C4H12N6O3 (P-1): theory against experiment

Volume
- calculated, r²SCAN+rVV10: 8.49 Å³/atom
- measured: 9.00 Å³/atom (184 K, diffraction)